First-principles data

Task: estimate the PBEsol result for Ti2FeRh in Fm-3m.
Answer: density of states within about 0.4 eV of the Fermi level 0.970 states/eV per atom, spin polarisation near the Fermi level 19.27 %, largest spin moment on one atom 0.747 μB, magnetocrystalline anisotropy (positive for an easy axis) 0.000 meV/atom, magnetocrystalline anisotropy per volume (positive for an easy axis) 0.000 MJ/m³ and orbital moment of the most magnetic element 0.009 μB

Q: What does r²SCAN give for LaCoIn$_{2}$Bi in P4/mmm, #123?
A: The formation energy is -0.4 eV/atom.

Task: estimate the HSE06 result for MgPb$_{2}$SnSe$_{4}$ in C2/m, #12.
Answer: lattice constant a 14.05 Å, lattice constant b 4.203 Å, lattice constant c 7.332 Å, density 6.808 g/cm³, mean distance to the nearest neighbour 2.870 Å and β of the conventional cell 100.3 °

Task: estimate the r²SCAN result for Ni$_{3}$HgAlGa in Pmmm, #47 (2 + 2 superlattice).
Answer: mean distance from Ga to its 8 nearest neighbours 2.470 Å

Task: estimate the PET-OMAD-S (machine-learned potential) result for Ag$_{2}$SnAsSe$_{2}$S$_{2}$ in P1, #1 (1 + 1 superlattice).
Answer: volume 20 Å³/atom

Q: What does MACE-MPA-0 (machine-learned potential) give for Cs$_{3}$RbSn$_{4}$Bi$_{2}$Sb$_{2}$ in Pm, #6 (2 + 2 superlattice)?
A: The bulk modulus is 17 GPa.

Q: What does mBEEF give for Ag$_{2}$InGaO$_{4}$ in P2/m, #10 (1 + 1 superlattice)?
A: The hole mass (harmonic mean over directions) is 0.750 m_e.

Task: estimate the RPA@r²SCAN result for Pd$_{3}$In in Pm$\bar{3}$m, #221.
Answer: formation energy -0.5 eV/atom
Experimentally, Pd3In (I4/mmm) has a formation enthalpy of -212.6 kJ/mol (powder, 320 K, liquid-tin solution calorimetry).

Task: estimate the PBEsol result for B2 RuAl in Pm-3m.
Answer: formation energy -0.6 eV/atom
When it is measured, the formation enthalpy is -124.1 kJ/mol, or -0.6431 eV/atom (powder, direct synthesis calorimetry).

Task: estimate the r²SCAN+D4 result for a two-dimensional (2D) nanosheet of Sb$_{2}$SSe$_{2}$.
Answer: electron affinity 4.8 eV

Task: estimate the PBEsol result for GdYRu$_{2}$Pd$_{2}$ in Imm2, #44 (1 + 1 superlattice).
Answer: density of states within about 0.4 eV of the Fermi level 0.745 states/eV per atom, spin polarisation near the Fermi level -2.10 % and largest spin moment on one atom 6.813 μB

Q: What does RPA@r²SCAN give for ScIr$_{3}$B$_{2}$ in P6/mmm, #191 (remark: doubtful: it includes the strain energy of another functional's geometry)?
A: The formation energy is -0.6 eV/atom.

Q: What does r²SCAN give for TaMo$_{3}$ in Immm, #71?
A: The density is 12.02 g/cm³, the mean distance to the nearest neighbour is 2.740 Å, the lattice constant a is 3.186 Å, the lattice constant b is 4.508 Å, the lattice constant c is 9.022 Å and the mean distance from Mo to its 8 nearest neighbours is 2.756 Å.

Q: What does PET-OMAD-S (machine-learned potential) give for Sr$_{3}$Pb$_{3}$N$_{2}$Bi$_{2}$ in P$\bar{3}$m1, #164 (2 + 2 superlattice)?
A: The shear modulus (Hill average) is 15.79 GPa, the Young's modulus (Hill average) is 41.39 GPa and the Poisson's ratio (Hill average) is 0.311.

Task: estimate the HSE06+D3(BJ) result for NbS$_{2}$ in R3m, #160.
Answer: formation energy -1.3 eV/atom
As measured, NbS2 (phase not stated) has a formation enthalpy of -356 kJ/mol (298.15 K).

Q: What does SevenNet-l3i5 (machine-learned potential) give for Ti2Ta2GeSi in P4mm?
A: The bulk modulus is 188 GPa.